Computed values

| compound | symmetry | case | method | remark | result | lab value |
|---|---|---|---|---|---|---|
| MgAg3 | I4/mmm | (100) surface, 6.1 Å film | PW91 | doubtful: it includes the strain energy of another functional's geometry | γ_surf 0.87 J/m^2 | - |
| Zn3SSe2 | P63mc | (10-10) surface, 6.9 Å film | HSEsol | - | ionization potential 6.42 eV | - |
| orthorhombic InGaP₂ (100) | Pmn2₁ | 10.0 Å film | PBE+D3(BJ) | doubtful: it includes the strain energy of another functional's geometry | γ_surf 0.88 J/m^2 | - |
| monoclinic IrCo₄ | C2/m | - | PET-OMat-S (machine-learned potential) | - | Hill shear modulus 99.56 GPa; Hill Young's modulus EH 249.9 GPa; polycrystalline Poisson's ratio ν (Hill average) 0.255; longitudinal sound velocity vl (polycrystalline) 4.996 km s⁻¹; aggregate shear-wave velocity VS 2.865 km s⁻¹; Debye temperature derived from elastic moduli 417.2 K | - |
| monoclinic SnPbSi₄Ge₆ (010) | Cm | 18.3 Å film | DFT (r2SCAN) | - | work function φ 4.80 eV | - |
| trigonal HfTaNb₂N₄ | P3m1 | O substitutional on N (next to 3 Hf and 3 Nb), 1 in 16 | DFT-PBEsol | - | DOS within ~0.4 eV of EF 0.248 states/eV per atom | - |
| RuAl | - | (110) film, about 11 Å thick, with Ti for the outermost Al | DFT-PBE | - | avg. NN distance rNN 2.580 Å; height difference Δz between the highest and lowest atoms 8.485 Å; distance from a substituted site to the nearest host atom in the film 2.564 Å | - |
| Ga2TeSe | P63mc | neutral Ga vacancy (next to 1 Ga and 3 Se), 72-atom cell, from the pure elements | r2SCAN+D3(BJ)-ATM | doubtful: it includes the strain energy of another functional's geometry | formation energy 2.33 eV | - |
| Ni2SiO4 | Fd-3m | Bi substituting for Si, 1 in 4 | DFT-PBEsol | doubtful | energy of substitution 5.66 eV | - |
| TiNb2TaO8 | Pm | - | DFT-PBEsol | - | DOS within ~0.4 eV of EF 0.502 states/eV per atom | - |
| orthorhombic Ca₅Si₃ | Fmmm | Al substitutional on Si (8-fold site), 1 in 12 | DFT (r2SCAN) | doubtful | DOS within ~0.4 eV of EF 0.380 states/eV per atom | - |
| CoPd | Pmmm | (110) surface, 6.4 Å film | optB88-vdW | - | net magnetic moment μ 1.07 Bohr magnetons per atom | - |
| monoclinic Ga₂AlAs₃ | Cc | - | DFT-PBEsol | - | harmonic mean of the directional hole effective masses 0.155 m_0 | - |
| α-titanium | P6₃/mmc | - | DFT-PBE | - | DOS within ~0.4 eV of EF 1.254 states/eV per atom; Drude ħω_p (rms average over x, y and z) 3.808 eV; unscreened plasma energy in the basal plane 3.778 eV; Drude plasma energy ħω_p along the c axis 3.868 eV; ρ0λ averaged over transport directions 11.73 10⁻¹⁶ Ω m²; ρλ perpendicular to the c-axis 12.68 10⁻¹⁶ Ω m² | plasma energy = 2.52 eV (Drude fit by eye to infrared optical constants) |
| trigonal LiYHfZr | P3m1 | neutral vacant Li site, 36-atom cell | DFT (r2SCAN) | - | DOS within ~0.4 eV of EF 1.049 states/eV per atom | - |
| NaTl-type LiZn (111) | - | 3.5 Å film | DFT-PBEsol | - | work function φ 2.94 eV | - |
| tetragonal indium (101) | I4/mmm | 8.3 Å film | DFT-PBEsol | doubtful: it includes the strain energy of another functional's geometry | γ_surf 0.43 J/m^2 | In (I4/mmm): mean surface energy = 0.674 J/m² (high temperature, near melting point) |
| AlB2-type titanium diboride | - | Sc substitutional on Ti, 1 in 8 | DFT (r2SCAN) | - | DOS within ~0.4 eV of EF 0.123 states/eV per atom | - |
| SiSn | Imm2 | - | DFT (LDA) | - | lattice constant a 4.163 Å; b 4.214 Å; cell length c 17.85 Å; ρ 4.670 g/cc; avg. NN distance rNN 2.516 Å; d_min (non-H atoms only) 2.416 Å | - |
| rhombohedral lithium niobate (11-20) | R3c | 7.7 Å film | DFT-PBEsol | - | avg. NN distance rNN 1.884 Å; film thickness measured between the outermost atomic centers 7.952 Å; shortest nearest-neighbor distance 1.759 Å | - |
| monoclinic LiCoF₄ (010) | P2₁/c | 9.6 Å film | DFT-PBE | not the ground state | avg. NN distance rNN 1.880 Å; film thickness measured between the outermost atomic centers 9.238 Å; shortest nearest-neighbor distance 1.796 Å | - |
| rhombohedral BiSbTe₃ | R3m | - | PBE+D3(BJ) | - | E_form -0.18 eV/atom | - |
| rhombohedral TaAl (10-10) | R-3m | 5.9 Å film | DFT-PBE | - | avg. NN distance rNN 2.743 Å; film thickness measured between the outermost atomic centers 4.550 Å; shortest nearest-neighbor distance 2.725 Å | - |
| cubic InGa | Pm-3m | neutral In-on-Ga antisite, 32-atom cell, Ga-rich | DFT-PBEsol | - | formation energy -0.12 eV | - |
| tetragonal RhCoAl₂ | P4/mmm | - | DFT-PBE | - | lattice constant a 2.941 Å; cell length c 5.826 Å; ρ 7.112 g/cc; avg. NN distance rNN 2.517 Å; shortest nearest-neighbor distance 2.495 Å | - |
| monoclinic Te₈Se (100) | C2 | 14.8 Å film | DFT (LDA) | - | ionization potential 4.96 eV | - |
| orthorhombic boron phosphide | Imm2 | Sn substitutional on P, under -1.2% of biaxial strain in the (110) plane, 1 in 16 | DFT-PBEsol | doubtful | energy of substitution 3.58 eV | - |
| Mo | Im-3m | (001) surface, 11.1 Å film | DFT (r2SCAN) | - | work function φ 3.81 eV | work function = 4.53 eV (bcc, single crystal, (001) face) |
| HfZrS4 | C2/m | sheet, 2 layers | PBE+D3(BJ) | - | cleavage energy Ecl 0.42 J/m^2 | - |
| tetragonal CrRuCuIn (110) | P4mm | 6.8 Å film | DFT-PBEsol | not the ground state; doubtful | work function φ 4.69 eV | - |
| monoclinic Ga₂PAs (001) | C2/m | 20.0 Å film | DFT-PBEsol | - | γ_surf 0.96 J/m^2 | - |
| trigonal Cd₂HgS₂Te | P3m1 | - | PET-MAD-S 1.6 (machine-learned potential) | - | E_form -0.51 eV/atom | - |